DFT results

[SevenNet-0 (machine-learned potential)] Rb2NaMnH6 [P-3m1, #164]: wavenumber of the lowest-lying optical phonon at the Brillouin zone centre (negative if imaginary) = -477.1 cm⁻¹
[MACE-MPA-0 (machine-learned potential)] Lu4ZrSn3O14 [R-3m]: wavenumber of the lowest-lying optical phonon at the Brillouin zone centre (negative if imaginary) = 34.83 cm⁻¹
[PET-OMat-S+D3(BJ) (machine-learned potential)] Ag3CuAl4Te8 [P-4, #81]: wavenumber of the lowest-lying optical phonon at the Brillouin zone centre (negative if imaginary) = 19.00 cm⁻¹
[SevenNet-l3i5 (machine-learned potential)] Co4Mn3 [R-3m]: wavenumber of the lowest-lying optical phonon at the Brillouin zone centre (negative if imaginary) = 57.59 cm⁻¹
[PBEsol] Ru6AlSi [P4/mmm]: wavenumber of the lowest-lying optical phonon at the Brillouin zone centre (negative if imaginary) = -48.69 cm⁻¹
[PBEsol] ordered TiMnCoGa0.5Al0.5 [P-4m2, #115]: wavenumber of the lowest-lying optical phonon at the Brillouin zone centre (negative if imaginary) = 158.4 cm⁻¹
[PBEsol] RuPdSb [F-43m]: wavenumber of the lowest-lying optical phonon at the Brillouin zone centre (negative if imaginary) = 186.8 cm⁻¹
[PBEsol] K2NiF4-type Sr2TiO4, +4.5% uniaxial strain along [110], other dimensions held: wavenumber of the lowest-lying optical phonon at the Brillouin zone centre (negative if imaginary) = -89.32 cm⁻¹, orientationally averaged electronic relative permittivity ε_r,∞ = 5.030, direction-averaged n(0) = 2.243; vs measured: unstrained Sr2TiO4 (I4/mmm): electronic permittivity = 4.5 (powder, infrared reflectivity fit)
[HSE06] ZrNiAgSi2 [I-4m2, #119]: wavenumber of the lowest-lying optical phonon at the Brillouin zone centre (negative if imaginary) = 98.33 cm⁻¹
[SevenNet-0 (machine-learned potential)] Rh5Co [Cmmm]: wavenumber of the lowest-lying optical phonon at the Brillouin zone centre (negative if imaginary) = 111.6 cm⁻¹
[PBEsol] Pb5Sn3 [P4/mmm, #123]: wavenumber of the lowest-lying optical phonon at the Brillouin zone centre (negative if imaginary) = 22.58 cm⁻¹
[PBEsol] CuMn2NbO6 [R3, #146]: wavenumber of the lowest-lying optical phonon at the Brillouin zone centre (negative if imaginary) = 66.94 cm⁻¹